Simulation summary

K2NaAlF6 (Fm-3m, #225) was studied in G₀W₀@r²SCAN, where its lowest direct QP gap from one-shot GW starting from r2SCAN equals 12.34 eV and its r2SCAN-based G0W0 direct–fundamental gap difference equals 0.00 eV.
KB(OH)4 (I4cm, #108) was studied in r²SCAN+rVV10, where its cell volume per atom equals 9.2 Å³/atom.
Within DFT (r2SCAN), NbRhSb (F-43m, #216) is found to have an average energy of the filled Rh d states of -4.21 eV.
ZnBrCl (Pmm2, #25) was studied in r²SCAN+rVV10, where its magnetic moment per atom equals 0.00 μB per atom.
Within DFT (r2SCAN), PbPtTe (P2_13, #198) is found to have a shear modulus of 43 GPa and a Young's modulus of 112 GPa.
SrRhCu4 (Cmmm) was studied in DFT (r2SCAN), where its magnetic moment per atom equals 0.00 μB per atom.
Within hybrid DFT (HSE06), Sr2MnTeO6 (P21/c) is found to have a theoretical Eg of 2.82 eV.
Within DFT (r2SCAN), La3U2Pt2In4 (Pbam, #55) (remark: the magnetic order is undecided) is found to have a magnetic moment per atom of 0.00 μB per atom.
CuTc2O6 (P4_2/mnm, #136) was studied in a learned potential, on a structure that the potential relaxed and DFT didn't, where its V_MLIP (MLIP-relaxed geometry, not DFT-relaxed) equals 10.53 Å³/atom, its MLIP formation energy (MLIP-relaxed structure, no DFT relaxation) equals -1.249 eV/atom and its MLP-predicted formation energy with respect to competing phases for a structure relaxed by the MLP only, without DFT equals 40 meV per atom.
BiTeI (P3m1) was studied in a fit to the RPA's screening (on r²SCAN's bands), where its inverse range of the dielectric screening equals 1.15 Å⁻¹.
Eu3Lu4O9 (C2/m) was studied in DFT (r2SCAN), where its bulk modulus B equals 134 GPa.
WMo3O8 (P1, #1) was studied in DFT (r2SCAN), where its magnetic moment per atom equals 0.01 μB per atom.
NaLiMoO4 (Imma, #74) was studied in DFT (r2SCAN), where its cell volume per atom equals 12.1 Å³/atom.
Hf7Ir2Pt7In4 (Amm2) was studied in the learned potential PET-MAD, at its own relaxed structure and not DFT's, where its V_atom (MLIP) equals 18.69 Å³/atom, its formation energy calculated with a machine-learned force field (MLFF) equals -0.876 eV/atom and its ΔE above competing phases (ML potential) equals 125 meV per atom.
Within r²SCAN+U, Na2SnF6 (C2/m, #12) (no spin) is found to have a formation energy per atom of -2.90 eV/atom.
Within DFT (PBE), Ta2RuOs (I4/mmm, #139) is found to have a cell volume per atom of 16.1 Å³/atom.
vacancy-ordered double perovskite Rb2HfBr6 (Fm-3m, #225) (gap: HSE06, wavelength: 589, thickness: 500) was studied in an independent-particle absorption spectrum (r²SCAN+rVV10, shifted to HSE06's gap), where its theoretical absorption onset relative to the band gap equals 0.14 eV, its n(589 nm) equals 1.93 and its optical birefringence at 589 nm equals 0.000.
NiWO4 (P2/c) (transition: Néel) was studied in r²SCAN+U fit to orders, where its Curie-Weiss temperature from energy mapping equals -17 K. In the lab, it shows a Curie-Weiss temperature of -106 K (along a, by magnetic susceptibility, on a single crystal).
Within DFT (r2SCAN), Sr5(PO4)3Br (P63/m) is found to have a cell volume per atom of 14.8 Å³/atom. In experiments on it, the volume is 14.79 Å³/atom (293 K, diffraction).
Within hybrid DFT (HSE06), Ag2PdCl6 (Pnnm, #58) is found to have a theoretical direct gap Eg^dir of 1.06 eV.
Within DFT (r2SCAN), SmPtP (P-6m2, #187) (remark: 4f moments left out) is found to have a magnetic moment per atom of 0.00 μB per atom.
Within r²SCAN+U, rhombohedral CuFeO2 is found to have an E_AFM − EFM at the same geometry of -11.2 meV per magnetic atom, a Δ(E_↑↓ − E_↑↑) per 1% increase in cell volume of 0.25 meV per magnetic atom, a relative volume excess of the ferromagnetic state over the antiparallel spin state of 0.06 %, a ratio of local moment magnitudes in the ferromagnetic state to those in the antiferromagnetic state of 1.02, an unsigned change in the stabilisation energy of parallel over antiparallel spins under +1% volumetric strain of 0.25 meV per magnetic atom and an unsigned relative volume change to equalize the energies of the two spin orders of 39.7 %.
TlSbSe2 (P2_1/m, #11) was studied in DFT (r2SCAN), where its formation energy per atom equals -0.39 eV/atom.
LuPtSn (P-62m) was studied in DFT (r2SCAN), where its crystal density equals 13.01 g/cm^3, its signed distance to the hull of all other phases (positive above) equals -137 meV per atom, its cohesive energy per atom equals 5.55 eV/atom and its DOS(EF) equals 0.29 per eV per atom.